Computed values

When unstrained Ni2SiO4 (Pnma) is measured, the ordered moment is 2.08 μB (for Ni, 2 K, neutron powder diffraction). TPSS predicts that Ni2SiO4 in Fd-3m (+3% biaxial strain in the (111) plane) has a highest spin moment of any atom of 1.613 μB.

AM05 gives tetragonal MgPd₅As in P4/mmm (remark: without LO-TO splitting) a highest Γ-point phonon frequency of 272 1/cm.

DFT-HSE06 predicts that tetragonal Mn₄Fe₂GeSi in P-4m2 (pressure: 4 GPa) (remark: doubtful: it relaxed to a cell whose proportions differ from the given one's by over 8%) has a theoretical E_g of 0.00 eV.

HISS predicts that tetragonal Pt₂RhAuZn₂ in I4/mmm (remark: doubtful: it relaxed to a cell whose proportions differ from the given one's by over 8%) has a theoretical E_g of 0.00 eV.

DFT-HSE06 predicts that rhombohedral TaV₂MoO₆ in R3 (remark: doubtful) has a heat of formation of -2.52 eV atom⁻¹.

DFT-HSE06 gives Ca4AsSbO in I4mm a theoretical direct band gap of 2.049 eV.

DFT-r2SCAN gives SrLaAg2As2 in P-3m1 (on the lattice of SrLaAg2Sb2) a minimum optical phonon frequency ω_min at the Γ point (imaginary modes negative) of 56.42 1/cm.

DFT (LDA) gives tetragonal Ti₃Cu in P4/mmm a mean density of states in a window of roughly ±0.2 eV centred on E_F of 0.938 states/eV per atom.

DFT (LDA) predicts that trigonal Mg₂ZnAs₂ in P3m1 (-1.5% biaxial strain parallel to (0001)) has a ΔE vs. the undeformed cell of 4.243 meV/atom and a mean biaxial stress (tension positive) of -2.396 GPa.

DFT-r2SCAN gives tetragonal SrSnN₂ in I-42d a static dielectric constant κ of 14.9.

r²SCAN+rVV10 predicts that orthorhombic Sc₂HfN₂ in Immm has a heat of formation of -1.74 eV atom⁻¹.

DFT-HSE06 gives L12 Pt3Sn in Pm-3m (-0.5% biaxial strain in the (111) plane) a mean density of states in a window of roughly ±0.2 eV centred on E_F of 0.231 states/eV per atom, a mean Fermi speed of 3.626 10⁵ m/s, a ΔE vs. the undeformed cell of 0.833 meV/atom and a mean biaxial stress (tension positive) of -1.703 GPa.